Calculated properties

crystal; space group; system; measured; method; remark; result
NaZnAsO4 (sodium zinc arsenate); I-4; -; -; PET-OMat-S+D3(BJ) (machine-learned potential); -; "elastic stiffness constant C44 26.85 GPa; ν_VRH 0.333; aggregate compressional wave velocity VP 4.627 km/s; speed of sound (shear waves, polycrystal) 2.315 km/s; Debye temperature derived from elastic moduli 313.1 K"
Zr5Co; P4/mmm; -; -; DFT-r2SCAN; -; wavenumber of the lowest-lying optical phonon at the Brillouin zone centre (negative if imaginary) 57.23 cm⁻¹
MgGeN2; R-3m; -; -; DFT-r2SCAN; -; electron band mass 0.22 m₀
GaB3N4; P-43m; -; -; WC; -; calculated bandgap energy 3.6 eV
MoCu2Ni; P4/mmm; on the lattice of MoRu2Ni; -; DFT-PBEsol; -; total magnetic moment per atom 0.7 μB/atom
fluorite-type radium fluoride; -; -; volume = 21.65 Å³/atom (diffraction); DFT-HSE06; -; cell volume per atom 22 Å³ per atom
CaN2Cl2; C2/m; +2.4% biaxial strain in the (001) plane, other dimensions held; -; DD-r2SCANH; -; calculated bandgap energy 10.0 eV
RuIrGeSi; P4mm; -; -; DFT-PBEsol; -; Debye temperature derived from elastic moduli 320.7 K
ordered Zr2Ge0.5Si0.5; I422; -4.5% biaxial strain in the (100) plane; -; r2SCAN+rVV10; -; cell volume per atom 18 Å³ per atom
RuRhP; F-43m; -; -; PET-OMAD-S (machine-learned potential); -; "Hill shear modulus 64.29 GPa; aggregate Young's modulus Y (VRH) 175.2 GPa; elastic stiffness constant C11 445.5 GPa; elastic stiffness constant C12 95.26 GPa; elastic stiffness constant C44 27.77 GPa; ν_VRH 0.362"
Sb4Se3; R-3m; at 2 GPa; -; optPBE-vdW; without LO-TO splitting; highest phonon wavenumber at q = 0 (without LO–TO splitting) 189 cm⁻¹
YPd2Ga; P63/mmc; at 9 GPa; -; DFT-PBEsol; -; calculated bandgap energy 0.0 eV
Mo4GeC2Sb; P-6m2; on the lattice of Nb4GeC2Sb; -; DFT-r2SCAN; -; mean density of states in a window of roughly ±0.2 eV centred on EF 0.620 states/eV per atom
Rb2YScS4; P2/m; -; -; DFT-HSE06; -; highest Γ-point phonon frequency of the simulation cell 301.7 cm⁻¹
Ti2PdN; R3m; -; -; DFT-r2SCAN; -; "product of resistivity and electron mean free path in the ab plane 10.69 10⁻¹⁶ Ω m²; out-of-plane (c-axis) ρλ product 30.49 10⁻¹⁶ Ω m²"
SrCdO2; P3_121; on the lattice of SrZnO2; -; DFT-r2SCAN; -; "mean NN distance 2.095 angstrom; average Cd-site bond length (4 nearest neighbors) 2.090 angstrom"